crystal	symmetry	system	measured	method	remark	valence band maximum below the vacuum level [eV]
In<sub>5</sub>NAs<sub>4</sub> (11-20) surface	R3m, rhombohedral	thickness t = 4.2 Å	-	DFT-r2SCAN	-	5.50
MgCd2S2Se	P3m1	(11-20) surface, 6.3 Å film	-	PBEsol+D3	-	5.89
α-RbC<sub>2</sub>N<sub>3</sub> (010) surface	-	thickness t = 9.8 Å	-	rSCAN	-	6.49
InGaAlAs<sub>3</sub> (11-20) surface	P3m1, trigonal	thickness t = 8.3 Å	-	DFT-PBE	-	5.09
Ta3N5	Cmcm	(001) surface, 5.2 Å film	Ta3N5 (orthorhombic, Cmcm): ionisation energy 6.2 eV (nanostructure, UPS)	DFT-r2SCAN	-	5.44
InI (001) surface	Cmcm, orthorhombic	thickness t = 11.7 Å	-	BLYP	-	4.91
AgBiPCl	R3m, rhombohedral	2D sheet, 1-layer	-	r²SCAN+D4	doubtful	4.04
zircon-type LuVO<sub>4</sub> (110) surface	I4<sub>1</sub>/amd, tetragonal	thickness t = 7.4 Å	-	DFT-PBEsol	-	7.64
SiO<sub>2</sub>	-	(0001)-oriented slab, thickness ≈ 7 Å, Se substituted for the outermost O	-	LAK	-	6.79
MgZnF4	P-421m	(100) surface, 4.7 Å film	-	DFT-PBE	-	8.91
C (110) surface	Fd-3m, cubic	H-terminated 6.3 Å slab	-	DFT-PBE	-	3.33
GeSiN<sub>2</sub>O (100) surface	P2<sub>1</sub>, monoclinic	thickness t = 4.8 Å	-	revPBE	-	6.74
HfTiO<sub>4</sub> (100) surface	I-4m2, tetragonal	thickness t = 3.9 Å	-	DFT-PBE	-	7.14
NiBr2	R-3m	sheet, 1 layer	-	rVV10	-	6.15
alpha-KHF<sub>2</sub> (100) surface	-	thickness t = 14.0 Å	-	PBE0@PBE	-	10.45
CoSBr	-	sheet	-	DFT-r2SCAN	-	6.08
zabuyelite (Li<sub>2</sub>CO<sub>3</sub>)	C2/c, monoclinic	(001) surface, thickness t = 5.8 Å	-	DFT-PBEsol	-	6.09
MoSeTe	P-3m1, trigonal	2D sheet, layer count 2	-	rev-vdW-DF2	-	4.42
SnSi2Ge3	Imm2	(010) surface, 12.1 Å film, hydrogen-capped	-	DFT (LDA)	-	4.04
Ge<sub>3</sub>Si<sub>2</sub>C (010) surface	Cm, monoclinic	thickness t = 7.2 Å	-	DFT-PBEsol	-	4.81
SrCd<sub>2</sub>As<sub>2</sub> (0001) surface	P-3m1, trigonal	thickness t = 7.3 Å	-	HSEsol	-	4.58
HfTe<sub>2</sub>	-	2D sheet	-	r²SCAN+rVV10	-	4.86
GaSb	-	(110)-oriented slab, thickness ≈ 11 Å, Bi substituted for the outermost Sb	-	PBE+D3(BJ)	-	4.09
As<sub>4</sub>S<sub>3</sub>Se<sub>3</sub>	Cm, monoclinic	2D sheet, layer count 2	-	PBE+D3(BJ)	doubtful	5.32